Computed values

Crystal, Space group, System, Functional, Remark, Result, experiment
HfTa2O6, #139, -, MACE-MPA-0 (machine-learned potential), -, elastic modulus C44 20.95 GPa, -
ZnHgSeTe, #156, -, PBE, doubtful, elastic modulus C44 14.27 GPa; ν (Hill average) 0.342; isotropic aggregate VP 3.034 km/s; S-wave velocity of the polycrystalline material 1.488 km/s; ΘD (elastic) 160.0 K, -
Pt2NiCu3, #164, -, EAM (force field), -, elastic modulus C44 40.83 GPa; ν (Hill average) 0.369; isotropic aggregate VP 3.901 km/s; S-wave velocity of the polycrystalline material 1.775 km/s; ΘD (elastic) 256.8 K, -
CdZnTe2, #156, -, PET-OMAD-S+D3(BJ) (machine-learned potential), -, elastic modulus C44 15.41 GPa; ν (Hill average) 0.337; isotropic aggregate VP 3.473 km/s; S-wave velocity of the polycrystalline material 1.721 km/s; ΘD (elastic) 185.3 K, -
InAl2As2P, #156, -, PET-OMAD-S (machine-learned potential), -, elastic modulus C44 28.64 GPa; ν (Hill average) 0.281; empirical Vickers hardness estimate 5.058 GPa; isotropic aggregate VP 5.195 km/s; S-wave velocity of the polycrystalline material 2.865 km/s; ΘD (elastic) 330.9 K, -
Co2Cu2InGa, #187, -, MACE-MPA-0 (machine-learned potential), -, elastic modulus C44 34.86 GPa, -
MoHf2C3, #186, -, PET-OMat-S (machine-learned potential), -, elastic modulus C44 58.76 GPa, -
LiGaTe2, #160, constrained to the LiInTe2 lattice, PBE, doubtful, elastic modulus C44 7.50 GPa; ν (Hill average) 0.280; isotropic aggregate VP 2.329 km/s; S-wave velocity of the polycrystalline material 1.287 km/s; ΘD (elastic) 132.0 K, -
CsCrS2, R-3m, -, PBEsol, -, elastic modulus C44 35.50 GPa; largest local magnetic moment (spin contribution) 2.731 μB; ν (Hill average) 0.248; isotropic aggregate VP 4.783 km/s; S-wave velocity of the polycrystalline material 2.768 km/s; ΘD (elastic) 326.6 K, -
Mn3Ag2Zn5, P4/mmm, -, MACE-MPA-0 (machine-learned potential), -, elastic modulus C44 61.80 GPa; ν (Hill average) 0.308; isotropic aggregate VP 4.243 km/s; S-wave velocity of the polycrystalline material 2.236 km/s; ΘD (elastic) 304.3 K, -
LiBiS2, R-3m, -, PET-OMat-S (machine-learned potential), -, elastic modulus C44 18.42 GPa; ν (Hill average) 0.277; isotropic aggregate VP 3.710 km/s; S-wave velocity of the polycrystalline material 2.061 km/s; ΘD (elastic) 245.0 K, -
Zn2Cd2SeTe3, #160, -, PET-MAD-S 1.6 (machine-learned potential), -, elastic modulus C44 15.07 GPa; ν (Hill average) 0.320; isotropic aggregate VP 3.479 km/s; S-wave velocity of the polycrystalline material 1.791 km/s; ΘD (elastic) 191.8 K, -
CoRuSn4, #123, -, MACE-MPA-0 (machine-learned potential), -, elastic modulus C44 29.27 GPa; ν (Hill average) 0.357; isotropic aggregate VP 3.958 km/s; S-wave velocity of the polycrystalline material 1.869 km/s; ΘD (elastic) 228.8 K, -
TiHfCN, I-4m2, -, SevenNet-0 (machine-learned potential), -, elastic modulus C44 105.4 GPa; ν (Hill average) 0.275; isotropic aggregate VP 6.953 km/s; S-wave velocity of the polycrystalline material 3.871 km/s; ΘD (elastic) 574.9 K, "TiHfCN (alloy, Fm-3m): Poisson's ratio = 0.21 (sound velocity)"
InGaAlP3, #156, -, PET-MAD-S 1.6+D3(BJ) (machine-learned potential), -, elastic modulus C44 36.18 GPa; ν (Hill average) 0.271; empirical Vickers hardness estimate 6.228 GPa; isotropic aggregate VP 5.823 km/s; S-wave velocity of the polycrystalline material 3.266 km/s; ΘD (elastic) 387.4 K, -
Ni3Pd, #166, -, MACE-MPA-0 (machine-learned potential), -, elastic modulus C44 79.53 GPa; ν (Hill average) 0.312; isotropic aggregate VP 5.737 km/s; S-wave velocity of the polycrystalline material 2.999 km/s; ΘD (elastic) 433.6 K, -
Al4AsP3, P-43m, -, LDA, -, elastic modulus C44 59.41 GPa; ν (Hill average) 0.276; empirical Vickers hardness estimate 6.893 GPa; isotropic aggregate VP 7.289 km/s; S-wave velocity of the polycrystalline material 4.057 km/s; ΘD (elastic) 490.3 K, -
CSi9, #82, -, PET-OMat-S (machine-learned potential), -, elastic modulus C44 83.50 GPa; ν (Hill average) 0.220; empirical Vickers hardness estimate 10.31 GPa; isotropic aggregate VP 8.800 km/s; S-wave velocity of the polycrystalline material 5.270 km/s; ΘD (elastic) 663.8 K, -
Li3Zn, #225, -, LDA, -, elastic modulus C44 24.44 GPa; ν (Hill average) 0.338, -
Ni3Ru, R-3m, -, PET-OMat-S (machine-learned potential), -, elastic modulus C44 95.11 GPa; ν (Hill average) 0.298; isotropic aggregate VP 5.996 km/s; S-wave velocity of the polycrystalline material 3.216 km/s; ΘD (elastic) 470.8 K, -
Zn2SnGeO6, #146, -, MACE-MPA-0 (machine-learned potential), -, elastic modulus C44 20.57 GPa; ν (Hill average) 0.375; isotropic aggregate VP 5.696 km/s; S-wave velocity of the polycrystalline material 2.549 km/s; ΘD (elastic) 383.4 K, -
CrFeCo4Ge2, R-3m, -, PET-OMat-S (machine-learned potential), -, elastic modulus C44 65.37 GPa, -
Na2TaNbO6, #148, -, SevenNet-l3i5 (machine-learned potential), -, elastic modulus C44 31.50 GPa, -
In2NP, #156, -, PBE, -, elastic modulus C44 27.34 GPa, -